Simulation summary

crystal & symmetry & method & result & experimental value \\
\hline
LiNbSO6 & R3 & DD-RSH-CAM & calculated direct gap E$_{g}$,dir 4.959 eV & - \\
wurtzite GaP & P63mc & PBEsol on HSE06 bands+SOC & 300 K ab-plane hole mobility μ$_{h}$ 264.3 cm2/V·s; μ$_{h}$ along c at 300 K 174.2 cm2/V·s; average hole drift mobility in the plane of strain at 300 K 219.2 cm2/V·s; hole mobility perpendicular to the strained plane at 300 K 264.3 cm2/V·s & GaP (F-43m): hole mobility 135 cm²/(V s) (295 K, Hall mobility), hole mobility 150 cm²/(V s) (298 K); GaP (sphalerite, F-43m): hole mobility 150 cm²/(V s) (293 K) \\